First-principles data

compound  symmetry  case  functional  result  experimental value
AgIn2LiSe4  I-4  -  HSE06  theoretical lowest direct bandgap 1.78 eV  -
Mn3O5  P-1  -  r2SCAN+U  largest local moment 4.12 μ_B; J_s 0.00 T; magnetic energy difference ΔE = E_other − E_FM (lowest-energy other order) -2 meV per magnetic atom  -
NaLuF4  I41/amd  -  PBEsol  thermal pressure coefficient at room temperature (PBEsol) 5.05 MPa/K  -
AsIr2SbTe2  P2_1  -  r2SCAN+rVV10  formation energy -0.5 eV atom⁻¹  -
GeHfPo2Te2  Cm  -  vdW-DF-cx  theoretical difference between the minimum direct gap and the fundamental band gap of the freestanding monolayer 0.06 eV; monolayer ionization potential 4.33 eV; ΔE_vac across an isolated layer 0.23 eV; theoretical E_g(monolayer) − E_g(bulk) 0.31 eV; net sheet magnetisation of a free-standing layer 0 μB per nm²  -
Fe2P2Sr  I4/mmm  -  r2SCAN+rVV10  magnetization M 0.0 μB per atom  -
huanzalaite (MgO4W)  -  spin polarization neglected  r2SCAN  incompressibility 150 GPa  MgO4W (wolframite, P2/c): bulk modulus = 160 GPa (powder, high-pressure x-ray diffraction)
FFeH2O2  C2  -  a study of an altermagnet's splitting in HSE06 (with r2SCAN's k-mesh correction)  mean AM spin splitting at the HSE06 level 0.083 eV  -
orthorhombic BFe3  Pnma  -  r2SCAN  cell volume per atom 10 Å3/atom  -
C3Cl3N3O3  C2/c  -  HSE06+D3  magnetization M 0.0 μB per atom  -
BH6Na  Fdd2  -  HSE06  magnetization M 0.0 μB per atom  -
Al2ClFO2  P2_1/m  -  HSE06  theoretical band-gap energy 7.4 eV  -
LuP3Y2  P-3m1  -  r2SCAN  cell volume per atom 22 Å3/atom  -
NiSr  P6_3/mmc  -  r2SCAN  cell volume per atom 26 Å3/atom  -
NbON  I41md  -  r2SCAN  theoretical band-gap energy 1.4 eV  NbON (P21/c): band gap = 2.1 eV (film)
Ni2RbS3  R-3m  -  r2SCAN+rVV10  theoretical density 3.98 g/cm³; E_hull (compound itself excluded from the hull) 20 meV/atom; energy of cohesion 4.07 eV atom⁻¹  -
BaCu  P6_3/mmc  -  r2SCAN  theoretical density 4.65 g/cm³; energy of cohesion 3.01 eV atom⁻¹; density of states at the Fermi energy 0.53 per eV per atom  -
BaPtSn  P63/mmc  -  r2SCAN  cell volume per atom 30 Å3/atom  -
K3NaCr2O10  C2/m  no spin  PBE  formation energy -1.6 eV atom⁻¹  -
FeGaNi6  Fm-3m  -  PBE  theoretical density 8.76 g/cm³; E_hull (compound itself excluded from the hull) 14 meV/atom; energy of cohesion 4.68 eV atom⁻¹; density of states at the Fermi energy 0.87 per eV per atom  -
CoCl2  P-3m1  -  HSE06  theoretical band-gap energy 4.2 eV  CoCl2 (R-3m): optical gap = 3.35 eV (single crystal, charge-transfer absorption edge)
Rh3Tl2Y  C2/m  -  r2SCAN  E_hull (compound itself excluded from the hull) 19 meV/atom  -
TlBa2NbO6  Fm-3m  -  PBE  magnetization M 0.0 μB per atom  -
Co8H  Fm-3m  -  r2SCAN  largest local moment 2.05 μ_B; J_s 1.90 T; absolute spin polarisation at the Fermi level 67 %; magnetic energy difference ΔE = E_other − E_FM (lowest-energy other order) 108 meV per magnetic atom  -